barium strontium niobium oxide (Ba3SrNb2O9) (space group P6_3/mmc), -1.5% biaxial strain parallel to (0001) / r2SCAN / lattice constant a 5.931 Å / lattice constant c 16.11 Å / density 5.612 g/cm³ / mean distance to the nearest neighbour 2.152 Å / shortest distance from Sr to its first shell of neighbours 2.429 Å / longest distance from Sr to its first shell of neighbours 2.429 Å [lab value: unstrained Ba3SrNb2O9 (P63/mmc): a = 6.064, c = 15.38 Å (diffraction)]
sodium lithium niobium oxide (NaLiNb2O6) (space group R3), under biaxial strain of +3.6% in the (0001) plane, other dimensions fixed / PBEsol (remark: doubtful) / mean electron effective mass 1.28 electron masses